Calculated properties

formula, symmetry, case, theory, remark, calculated band gap [eV], experimental value
triclinic InAuTe2, P1, -, CAM-B3LYP, "doubtful: the step to a band edge, which was taken from another method's bands, may not hold here", 3.3, -
rhombohedral PbCaLi2Br6, R3, -, DD-r²SCANH, -, 5.7, -
tetragonal Ru2VSi, P4/mmm, -, DFT-HSE06, -, 0.0, -
rhombohedral SrBaSe2O6, R-3, +1% uniaxial strain along [1-100], r²SCANh, -, 5.5, -
monoclinic Ga3La4Si5, Cm, on the lattice of Sc4Ga3Si5, DFT-PBEsol, -, 0.0, -
Zr3In2Zn, P4/mmm, -, HSEsol, -, 0.0, -
orthorhombic WCr2, Fmmm, -, DFT-HSE06, -, 0.0, -
monoclinic HgZnMgO3, P2/m, +2% uniaxial strain along [001], DFT-HSE06, -, 2.3, -
orthorhombic Al2PAsO8, Cmmm, -, M06-SX, -, 4.7, -
RbNaZnO2, C2/c, -, DD-r²SCANH, -, 5.0, -
tetragonal TlRbCs2Cl4, I4/mmm, +1% uniaxial strain along [001], SCAN+rVV10, -, 4.2, -
tetragonal Ni2ZrP2, I4/mmm, -1% biaxial strain in the (100) plane, PBEsol+DMFT, -, 0.0, -
In2Ga2NAs3, P3m1, -, DFT-HSE06, -, 0.0, -
rhombohedral ordered Zr0.75Ti0.25S2, R-3m, -, optB86b-vdW, -, 0.5, -
orthorhombic Zn2PN3, Cmc2_1, -2% uniaxial strain along [100], WC, -, 2.7, "unstrained Zn2PN3 (Cmc21): band gap 3.8 eV (powder, 295 K, diffuse reflectance)"
tetragonal NbTaAu6S8, P-4m2, -, DFT-HSE06, -, 1.4, -